Simulation summary

BEEF-vdW run on Zr5NbAu2 (space group P-4m2) finished: atomic volume = 21 Å³ per atom
r²SCAN run on antiperovskite La3InO, at 1 GPa finished: atomic volume = 26 Å³ per atom
HSE run on InGa2PSb2 (space group I-4m2, no. 119) finished: atomic volume = 28 Å³ per atom
optB86b-vdW run on CdLa2N2 (space group I4/mmm, no. 139) finished: atomic volume = 19 Å³ per atom
vdW-DF2 run on AlAgCu2 (space group P4mm, no. 99) finished: atomic volume = 15 Å³ per atom
DFT-LDA run on K2Tl2SeS3 (space group Fmm2) finished: atomic volume = 25 Å³ per atom
HSE run on PdAu2Zn2 (space group R-3m, no. 166), at 1.5 GPa finished: atomic volume = 15 Å³ per atom
HISS run on Ag4CuAu3Sb4 (space group I-42m) finished: atomic volume = 21 Å³ per atom
GGA-PBEsol run on BaTiAs2 (space group P63/mmc, no. 194), +1.2% biaxial strain in the (0001) plane finished: atomic volume = 24 Å³ per atom
PET-OMat-S (machine-learned potential) run on CaPt3Al2 (space group P6/mmm, no. 191) finished: atomic volume = 18 Å³ per atom
GGA-PBEsol run on InGa2BP4 (space group R3m, no. 160), -0.5% biaxial strain in the (0001) plane finished: atomic volume = 19 Å³ per atom
GGA-PBEsol run on YScInN3 (space group Imm2, no. 44), -1.5% biaxial strain in the (001) plane finished: atomic volume = 12 Å³ per atom
rVV10 run on W2TiMoS8 (space group Pmm2, no. 25) finished: atomic volume = 19 Å³ per atom
GGA-PBEsol run on brownmillerite Sr2In2O5, +1.2% biaxial strain in the (100) plane finished: atomic volume = 16 Å³ per atom [measured: unstrained Sr2In2O5 (Ima2): volume = 15.46 Å³/atom (diffraction)]
PET-MAD-S 1.6 (machine-learned potential) run on TiReSn2S8 (space group C2/m, no. 12) finished: atomic volume = 22 Å³ per atom
TPSS run on GaAlNP (space group R3m, no. 160), at 2 GPa finished: atomic volume = 15 Å³ per atom